DFT results

CuAgBr₂ in P4̄m2 (in the AgCuCl₂ lattice) was studied in r2SCAN+D3(BJ), where its computed smallest direct gap equals 1.399 eV. antifluorite Rb2S in Fm-3m was studied in DFT (PBE), where its computed smallest direct gap equals 2.344 eV. Within DFT (PBE), cubic InKRb₂F₆ (+2.4% (001) biaxial strain) is found to have a computed smallest direct gap of 5.417 eV. In experiments on unstrained CdIn2Se4 (P-42m), the smallest direct gap is 1.72 eV (photocurrent spectral response in a photoelectrochemical cell). cadmium indium selenide in P4̄2m (+0.5% (001) biaxial strain) was studied in mBJ, where its computed smallest direct gap equals 1.855 eV. Within DFT (LDA), ScGaS3 in P3m1 (at 0.5 GPa) is found to have a computed smallest direct gap of 1.119 eV. SnHfCa₂O₆ in Pmm2 was studied in DFT (PBE), where its computed smallest direct gap equals 3.344 eV. Within vdW-DF-C09, α-magnesium hydride in P4₂/mnm (at p = 4 GPa) is found to have a computed smallest direct gap of 4.744 eV. Within GW (G0W0 from PBE), thortveitite (scandium disilicate) in C2/m is found to have a computed smallest direct gap of 7.370 eV. KLiH2O2 in P-4m2 was studied in DFT (r2SCAN), where its computed smallest direct gap equals 4.115 eV. As measured, CsCl (Pm-3m) has a band gap of 8.0 eV. alpha-cesium chloride was studied in hybrid DFT (HSE06), where its computed smallest direct gap equals 6.697 eV. Within DFT (PBE), Ga₃Sb₂P₅ in R3m is found to have a computed smallest direct gap of 0.541 eV. Within PBE0, cesium copper tribromide in C222₁ is found to have a computed smallest direct gap of 1.391 eV. In experiments on unstrained FeSi (cubic FeSi (B20), P213), the smallest direct gap is 0.07 eV (single crystal, 7 K, spectroscopic ellipsometry). Within DFT (PBEsol), naquite (iron monosilicide) (+1.6% (001) biaxial strain) (remark: doubtful: the gap is so narrow that the bands may be crossed or inverted) is found to have a computed smallest direct gap of 0.127 eV. Mo₂V₂O₁₁ in R3̄m was studied in PBE0, where its computed smallest direct gap equals 2.442 eV. Within PBE0@PBE, ordered W₀.₇₅Mo₀.₂₅S₃ in P4 is found to have a computed smallest direct gap of 2.084 eV. Experiment gives unstrained SrTe (Fm-3m) a smallest direct gap of 3.6 eV (optical spectroscopy). B1 strontium telluride (+1.2% uniaxial deformation along [001]) was studied in rSCAN, where its computed smallest direct gap equals 2.874 eV. In the lab, WO3 (P21/c) shows a smallest direct gap of 3.5 eV (direct optical gap, photoelectrochemical). tungstic oxide in Pm3̄m was studied in DFT (LDA), where its computed smallest direct gap equals 1.556 eV. Experimentally, BiSBr (Pnma) has a smallest direct gap of 2.03 eV (film, photothermal deflection spectroscopy). Within HSE06@PBE, demicheleite-(Br) (bismuth sulfide bromide) in Pnma is found to have a computed smallest direct gap of 2.819 eV. As measured, unstrained Si3N4 (γ, spinel, Fd-3m) has a band gap of 5.05 eV (direct). Within GFN1-xTB (tight binding), willemite-II silicon nitride in I4̄3d (+1.5% uniaxial deformation along [111]) is found to have a computed smallest direct gap of 4.816 eV. When GaP0.5As0.5 (alloy, F-43m) is measured, the smallest direct gap is 2.04 eV (polycrystal, 1e+17 carriers per cm³, 300 K, electroreflectance). CuAu-ordered Ga2PAs in P-4m2 (-0.8% biaxial strain in the (001) plane) was studied in MS2, where its computed smallest direct gap equals 1.357 eV. HfTiO4 in P-4m2 was studied in PW91, where its computed smallest direct gap equals 2.405 eV. Within HSE06@PBE, SnPbO₂ in P4/nmm (-0.8% (001) biaxial strain) is found to have a computed smallest direct gap of 2.615 eV. Y2O2Te in I4/mmm (+1% biaxial strain in the (001) plane) was studied in GW (G0W0 from PBE), where its computed smallest direct gap equals 3.311 eV. InAuCl₄ in C2/m (at p = 1 GPa) was studied in hybrid DFT (HSE06), where its computed smallest direct gap equals 2.357 eV. MgGeO₂ in Pnma was studied in rev-vdW-DF2, where its computed smallest direct gap equals 1.328 eV. Within r2SCAN+D3(BJ)-ATM, ZnCaCd₂Mg₂S₆ in Cm is found to have a computed smallest direct gap of 2.679 eV. InKAg₂F₆ in Fm3̄m was studied in DFT (PBEsol), where its computed smallest direct gap equals 2.550 eV. Within PBE+D3, Ba2O3 in I41md is found to have a computed smallest direct gap of 3.015 eV. HfMgK₂O₄ in C2/m (-2% uniaxial deformation along [001]) was studied in DFT (PBEsol), where its computed smallest direct gap equals 3.683 eV. BaPbHf2O6 in P4/mmm was studied in PBE0@PBE, where its computed smallest direct gap equals 5.731 eV. Within HSE06@PBE, Si₂CN₄ in Aea2 is found to have a computed smallest direct gap of 5.791 eV. As measured, SiC (3C, F-43m) has a smallest direct gap of 6.0 eV (298 K). Within hybrid DFT (HSE06), 2H-silicon carbide (input structure: wurtzite (B4)) is found to have a computed smallest direct gap of 5.034 eV.